According to DFT-PBEsol, CaF2-type platinum dialuminide (-3.6% [001] uniaxial strain) has an atomic volume of 16.9 Å3/atom. Measurements on unstrained PtAl2 (Fm-3m) find a volume of 17.20 Å³/atom (diffraction).